trigonal Cd₂SSe (P3m1), (0001)-plane biaxial strain: +1% | optB88-vdW | calculated minimum vertical band gap 0.532 eV
Y3Sc2InN6 (P2/m), +1.5% uniaxial strain along [100], other dimensions held | PET-OMat-S+D3(BJ) (machine-learned potential) | energy relative to the unstrained structure 2.773 meV/atom | uniaxial stress (+ tensile, − compressive) 4.535 GPa
trigonal CoAuAl₃ (P3m1), -1% [0001] uniaxial strain | EAM (force field) | energy relative to the unstrained structure 0.478 meV/atom | uniaxial stress (+ tensile, − compressive) -0.921 GPa
Ta5NbN6 (Cm), +2% uniaxial strain along [100] | r²SCAN (remark: doubtful) | DOS near EF (about ±0.4 eV) 0.104 states/eV per atom
orthorhombic Mn₂CoNi (Pmmm), (100)-plane biaxial strain: +0.75% | GGA-PBE | longest Ni–neighbour distance in the first coordination sphere 2.552 Å | strain perpendicular to the (100) plane -0.028 %
HgZnS2 (P3m1) | SevenNet-l3i5 (machine-learned potential) | lowest ω_opt(Γ) (< 0 if imaginary) 43.07 1/cm
monoclinic Cd₂SeTe (Cm), +2% biaxial strain in (001), no Poisson relaxation | GGA-PBEsol | energy relative to the unstrained structure 6.924 meV/atom | average in-plane stress (tensile positive) 1.913 GPa
rhombohedral Ge₂Si₂C (R3m), (0001)-plane biaxial strain: -1% | MACE-MPA-0 (machine-learned potential) | energy relative to the unstrained structure 1.311 meV/atom | average in-plane stress (tensile positive) -1.204 GPa
orthorhombic In₂ClI (Amm2) | rev-vdW-DF2 | lattice parameter a 4.688 Å | b-axis lattice constant 4.676 Å | c-axis lattice parameter 12.30 Å | density 4.827 g/cc | mean distance to the closest neighbouring atom 3.017 Å
monoclinic SiO₂ (C2), uniaxially strained by -3% along [010], zero transverse strain | optB88-vdW | energy relative to the unstrained structure 4.528 meV/atom | uniaxial stress (+ tensile, − compressive) -2.749 GPa
beta-V2N (P-31m) | GGA-PBEsol | cell volume per atom 10.2 A^3/atom
hexagonal CrSe₂ (P6₃/mmc) | rev-vdW-DF2 | cell volume per atom 18.8 A^3/atom
monoclinic WReSe₄ (P2₁/m) | PBE+D3(BJ) | cell volume per atom 20.2 A^3/atom
24R-SiC, -0.75% [0001] uniaxial strain | DFT-LDA | calculated band gap Eg 1.63 eV [lab value: unstrained SiC (24-layer polytype, R3m): band gap 2.73 eV (the lowest indirect exciton gap, at an unstated temperature)]
monoclinic Ge₃SiO₈ (P2/m), -0.8% [001] uniaxial strain | GGA-PBE | cell volume per atom 9.3 A^3/atom
Ti4NbN5 (I4/m), +1.5% biaxial strain in the (001) plane | r²SCAN | cell volume per atom 10.0 A^3/atom